Computed values

Within SCAN, ordered Zr<sub>0.75</sub>Ti<sub>0.25</sub>O<sub>2</sub> [P-43m] is found to have a volume of 11 Å³/atom.
Sc<sub>4</sub>Sb<sub>3</sub>S [Cmmm] was studied in r2SCAN, where its volume equals 24 Å³/atom.
FeCaOSe [P2<sub>1</sub>] was studied in PET-OMat-S+D3(BJ) (machine-learned potential) (remark: doubtful), where its volume equals 18 Å³/atom.
Within r2SCAN, GaAuSe<sub>2</sub> [P4<sub>2</sub>/m] (biaxially strained by +1% in the (110) plane) is found to have a volume of 31 Å³/atom.
Within PET-OMAD-S (machine-learned potential), RuRh<sub>5</sub> [P4/mmm] is found to have a volume of 13 Å³/atom.
Ti<sub>2</sub>Ge<sub>5</sub>C<sub>7</sub> [R3m] (biaxially strained by -2.4% in the (0001) plane) was studied in r2SCAN+D3(BJ)-ATM, where its volume equals 12 Å³/atom.
Ga<sub>2</sub>ZnLa [R-3m] was studied in PET-OMAD-S (machine-learned potential), where its volume equals 21 Å³/atom.
Experimentally, CdSe (P63mc) has a volume of 28.05 Å³/atom (diffraction). CdSe [P3<sub>1</sub>21] was studied in LDA (remark: doubtful), where its volume equals 22 Å³/atom.
Within rMS-RPBEl, Ag2InBS4 [I-4] (+3% biaxial strain in the (001) plane) is found to have a volume of 21 Å³/atom.
Within r2SCAN+D3(BJ), HSF [P212121] (remark: doubtful: it relaxed to a cell whose proportions differ from the given one's by over 8%) is found to have a volume of 12 Å³/atom.
CuNiRhTa [I-4m2] was studied in PBEsol, where its volume equals 13 Å³/atom.
Within PBEsol, CaBa<sub>3</sub>SbTe<sub>2</sub>Cl [Immm] is found to have a volume of 38 Å³/atom.
Within PET-MAD-S 1.6 (machine-learned potential), MgSr<sub>2</sub>S<sub>3</sub> [P-3m1] is found to have a volume of 24 Å³/atom.
AlGaBAs<sub>3</sub> [C222<sub>1</sub>] was studied in PBEsol, where its volume equals 19 Å³/atom.
Experiment gives Cr3Pt (Pm-3n) a volume of 13.08 Å³/atom (diffraction). A15 Cr3Pt [Pm-3n] was studied in HSEsol, where its volume equals 12 Å³/atom.
MgZrIn6 [P4/mmm] was studied in LDA, where its volume equals 22 Å³/atom.
Within MS-B86bl, InSc<sub>2</sub>YN [P4/mmm] ([110] axis strained uniaxially by -0.75%) is found to have a volume of 19 Å³/atom.
Au3CuCl4 [I-42m] was studied in PET-OMat-S (machine-learned potential), where its volume equals 25 Å³/atom.
Within PBEsol, Ga<sub>2</sub>Zr<sub>3</sub>Ta [Fmm2] is found to have a volume of 19 Å³/atom.
Within r2SCAN+D3(BJ), Sb<sub>2</sub>SSe<sub>2</sub> [C2/m] is found to have a volume of 26 Å³/atom.
Within PET-MAD-S 1.6 (machine-learned potential), Al5AsSb4 [R3m] (at 1.5 GPa) is found to have a volume of 27 Å³/atom.
ordered Cd<sub>0.5</sub>Zn<sub>0.5</sub>Te [Cm] was studied in HSE06, where its volume equals 32 Å³/atom.
Within GFN1-xTB (tight binding), ZrS<sub>3</sub> [P2<sub>1</sub>/m] ([100] axis strained uniaxially by +1.5%) (remark: doubtful: it relaxed to a cell whose proportions differ from the given one's by over 8%) is found to have a volume of 19 Å³/atom.
Within PBEsol, In5AlP4Sb2 [P3m1] is found to have a volume of 27 Å³/atom.
ThLi<sub>2</sub>GeSe<sub>3</sub>S [Pm] was studied in r2SCAN, where its volume equals 23 Å³/atom.
Mg2HgZn2S5 [I-4m2] (at 1.5 GPa) was studied in r2SCAN, where its volume equals 22 Å³/atom.
ordered SrS<sub>0.5</sub>Se<sub>0.5</sub> [P4/mmm] was studied in r2SCAN, where its volume equals 29 Å³/atom.
Within r2SCAN+D3(BJ), ordered Mg<sub>0.6</sub>Zn<sub>0.4</sub>O [C2/m] (biaxially strained by +0.75% in the (010) plane) is found to have a volume of 9 Å³/atom.
Cd2ZnSe3 [Cc] was studied in PBEsol, where its volume equals 26 Å³/atom.
Nb<sub>4</sub>TiTaSi<sub>4</sub> [P4/m] was studied in HSE06, where its volume equals 15 Å³/atom.
Mg3Pt2Cu [Cmmm] was studied in HSE06, where its volume equals 16 Å³/atom.
Within PET-OMat-S (machine-learned potential), B2PAs [Pmc21] is found to have a volume of 13 Å³/atom.